crystal, space group, method, result, measured
cubic K₂Sn₂O₃, I2₁3, r2SCAN+rVV10, mean atomic volume 20.2 A^3/atom, K2Sn2O3 (R-3m): volume 21.28 Å³/atom (diffraction)
rhombohedral NaPbF₃, R3c, PBEsol, "minimum principal piezoelectric strain coefficient for a field along the polar axis 5.2 pC/N; highest piezoelectric coupling k² for thickness-shear vibration 19.5 %; largest transverse piezoelectric stress coefficient e31,f of a film clamped in plane 0.84 C m⁻²; max. harvester FoM e31,f²/ε 4.6 GPa", -